When Al2O3 (R-3c) is measured, the volume is 8.50 Å³/atom (diffraction). r2SCAN gives aluminium oxide (Al2O3) [C2/m] an average volume per atom of 11 Å³ per atom.
When GaP (F-43m) is measured, the volume is 20.24 Å³/atom (diffraction). r2SCAN predicts that gallium(III) phosphide (GaP) [R3m] has an average volume per atom of 20 Å³ per atom.
r²SCAN+rVV10 predicts that beryllium selenate (BeSeO4) [I-4] has an average volume per atom of 12 Å³ per atom.
r2SCAN predicts that the potassium yttrium scandium sulfide K3Y2ScS6 [C2] has an average volume per atom of 25 Å³ per atom.
In experiments on KIO3 (P1), the volume is 17.76 Å³/atom (diffraction). r2SCAN gives KIO3 [R3c] an average volume per atom of 18 Å³ per atom.
HSE06 predicts that Li2Ca7Mg12P12S2 [P3m1] has an average volume per atom of 21 Å³ per atom.
r²SCAN+rVV10 predicts that the thorium tin nitride ThSn2N [P4/nmm] has an average volume per atom of 23 Å³ per atom.
r²SCAN+U gives Ni9O14 [R3] an average volume per atom of 9 Å³ per atom.
r2SCAN predicts that Sc5O4N [R-3m] has an average volume per atom of 11 Å³ per atom.
r2SCAN predicts that MgZnF4 [Cmmm] has an average volume per atom of 11 Å³ per atom.
r²SCAN+rVV10 predicts that the lead tin oxide PbSn5O12 [Cmmm] has an average volume per atom of 12 Å³ per atom.
As measured, CF4 (C2/c) has a volume of 13.32 Å³/atom (diffraction). r²SCAN+rVV10 gives tetrafluoromethane (CF4) [I-43m] an average volume per atom of 13 Å³ per atom.
r2SCAN gives the iron aluminum sulfide Fe2AlS4 [Fd-3m] an average volume per atom of 18 Å³ per atom.
Experiment gives CsCuO (Cmcm) a volume of 25.60 Å³/atom (diffraction). r²SCAN+U gives the cesium copper oxide CsCuO [Cmcm] an average volume per atom of 26 Å³ per atom.
r²SCAN+rVV10 predicts that ZnIn3AsSe4 [R3m] has an average volume per atom of 29 Å³ per atom.
r²SCAN+rVV10 predicts that ZnBeTe2 [I-42d] has an average volume per atom of 25 Å³ per atom.